With HSE06, we obtain for Ca_Na in tetragonal ordered Na0.5Li0.5BaH3 in P4/mmm (sublattice concentration 1/4) (remark: doubtful) a total spin magnetic moment of the cell of 0.000 Bohr magnetons and a largest single-site spin moment (m_max) of 0.000 Bohr magnetons.
With PET-MAD-S 1.6 (machine-learned potential), we obtain for monoclinic ScAu8Ag2 in C2/m a V/N of 18 Å³ per atom.
With HSE06, we obtain for Te_Se (3-fold site) in rhombohedral Cr4SbSe8 in R-3m (sublattice concentration 1/16) a total spin magnetic moment of the cell of 22.48 Bohr magnetons and a largest single-site spin moment (m_max) of 3.214 Bohr magnetons.
With r2SCAN, we obtain for Va_La^× in tetragonal Mg2LaZn4 in I4/mmm (28-atom supercell) (remark: doubtful: the result may have an error that comes from the set-up or the analysis) a mean outward displacement of first-shell atoms from the defect site of -0.089 Å.
Calculations on tetragonal MnCu3Al4 in P4/mmm with LDA (remark: doubtful: the run may have ended in a false, metastable or unconverged electronic or spin state) yield a D(E) averaged from about 0.2 eV below to about 0.2 eV above EF of 0.774 states/eV per atom and a largest single-site spin moment (m_max) of 0.000 Bohr magnetons.
With PBE0, we obtain for a neutral Sn vacancy (site 1 of 2) in CsKCdSn in Amm2 (32-atom cell) (remark: doubtful) a theoretical largest energy gap near the Fermi level of 0.709 eV and a theoretical E_gap (HOMO-LUMO) of 0.709 eV.
Calculations on monoclinic ordered In0.5Ga0.5S0.25Se0.75 in Pm with rev-vdW-DF2 yield a formation enthalpy of -0.5 eV atom⁻¹.
With r2SCAN, we obtain for Fe_Rh in tetragonal RhPt3 in I4/mmm (sublattice concentration 1/8) an a-axis lattice constant of 3.902 Å, a cell parameter along the c axis of 7.850 Å, an avg. dopant–NN distance (12 neighbors) of 2.739 Å and a change in average atomic volume of 0.322 %.
With r2SCAN+rVV10, we obtain for a (100)-oriented monoclinic Sr2ZnPAs surface in P21/m (14.1-Å-thick slab) an electron affinity of 2.4 eV.
With HISS, we obtain for a (111)-oriented film of ordered W0.5Mo0.5 (thickness ~7 Å, Nb replacing the outermost W atoms) a theoretical VBM–CBM gap of 0.0 eV.
Calculations on Zn substituting for Cu in Sr2Cu2CoO2S2 in I4/mmm (1 in 8) with LDA yield a D(E) averaged from about 0.4 eV below to about 0.4 eV above EF of 0.329 states/eV per atom, a spin polarization near the Fermi level of -71.15 %, a total spin magnetic moment of the cell of 7.05 Bohr magnetons and a largest single-site spin moment (m_max) of 1.547 Bohr magnetons.
Calculations on Va_C^× (next to 6 Nb) in trigonal HfNbCN in P3m1 (32-atom supercell) with r2SCAN yield a D(E) averaged from about 0.4 eV below to about 0.4 eV above EF of 0.351 states/eV per atom.
With r2SCAN, we obtain for C_N (site 3 of 4) in trigonal In6N4PAs in P3m1 (sublattice concentration 1/12) a ΔE_sub of 2.1 eV.
Calculations on P substituting for Si (next to 2 Ge and 2 Si) in Si2GeSn in I212121 (1 in 16) with r2SCAN yield a ΔE_sub of 0.4 eV.
With PET-OMat-S (machine-learned potential), we obtain for orthorhombic KTlCu2Cl4 in I222 a bulk modulus B of 11 GPa.
Calculations on the (10-10) surface of Mg4Pt2PdAu in R-3m (6.5 Å film) with BEEF-vdW (remark: doubtful: it includes the strain energy of another functional's geometry) yield a surface energy per unit area of 1.2 J m⁻².
With PET-MAD-S 1.6+D3(BJ) (machine-learned potential), we obtain for triclinic ordered BTe0.75Se0.25S in P1 a shear modulus (VRH average) of 7.72 GPa, a Hill-averaged Young's modulus of 19.25 GPa, an ω_max(Γ) of the simulation cell of 919.0 cm^-1 and a ν (Hill average) of 0.247.
Calculations on monoclinic AlB3N3As in Pm with LDA yield a D(E) averaged from about 0.4 eV below to about 0.4 eV above EF of 0.161 states/eV per atom.
Calculations on the (100) surface of CdHgTe2 in Pnma (11.6 Å film) with LDA yield a theoretical VBM–CBM gap of 1.0 eV.
With PBEsol+D3(BJ), we obtain for Sn_As (site 2 of 2) in trigonal Ga6PAs5 in P31m (sublattice concentration 1/15) a theoretical largest energy gap near the Fermi level of 0.385 eV and a theoretical E_gap (HOMO-LUMO) of 0.000 eV.
Calculations on Ir_Ga in rhombohedral gallium(II) sulfide in R-3m (sublattice concentration 1/14) with HSE06+D3(BJ) yield a theoretical largest energy gap near the Fermi level of 1.447 eV, a theoretical E_gap (HOMO-LUMO) of 1.447 eV, a total spin magnetic moment of the cell of 2 Bohr magnetons and a largest single-site spin moment (m_max) of 0.948 Bohr magnetons. Measurements on GaS (3-layer polytype, R-3m) find a band gap of 2.55 eV (film, room-temperature photoluminescence).
Calculations on a (010)-oriented monoclinic ordered Sc0.25In0.25Ga0.5N surface in C2/m (7.8-Å-thick slab) with HSE03 yield a theoretical VBM–CBM gap of 0.3 eV.
With vdW-DF3-opt2, we obtain for Cd substituting for Sn in 1T-SnSe2 in P-3m1 (1 in 9) (remark: doubtful: it relaxed to a cell whose proportions differ from the given one's by over 8%) a theoretical E_gap (HOMO-LUMO) of 0.000 eV.
Calculations on Ca3Ag7Zn2 in R-3m with PBEsol yield a lowest zone-center optical phonon frequency (negative if imaginary) of 49.83 cm^-1.
Calculations on the (110) surface of CdHgSeTe in Pmc21 (7.7 Å film) with HISS yield a theoretical smallest valence-to-conduction band gap at the same k-point of 2.002 eV.
Calculations on orthorhombic CrCo2 in Cmcm with PBEsol yield a D(E) averaged from about 0.2 eV below to about 0.2 eV above EF of 1.117 states/eV per atom.
With HSE06, we obtain for Br_S in a sheet of tantalum disulfide (sublattice concentration 1/24) an electron work function of 5.3 eV.
Calculations on rhombohedral Sc8CS4 in R-3m with MACE-MPA-0 (machine-learned potential) yield a C44 of 45.58 GPa and a ν (Hill average) of 0.253.
Calculations on Sr_La^× in tetragonal SrLaGe4 in I-4m2 (30-atom supercell) with HSE06 yield a D(E) averaged from about 0.4 eV below to about 0.4 eV above EF of 0.260 states/eV per atom.
Calculations on Ge substituting for Sb (next to 1 Al, 1 Ga and 2 In) in InGaAlSb3 in Cm (1 in 18) with HSE06 yield a theoretical largest energy gap near the Fermi level of 0.881 eV and a theoretical E_gap (HOMO-LUMO) of 0.000 eV.
Calculations on monoclinic La2WMoC3 in Cm with HISS yield a theoretical VBM–CBM gap of 0.0 eV.
With PET-OMat-S (machine-learned potential), we obtain for Cl_S (site 1 of 6) in monoclinic LaYb3S6 in P21/m (sublattice concentration 1/24) a ΔE_sub of -0.5 eV.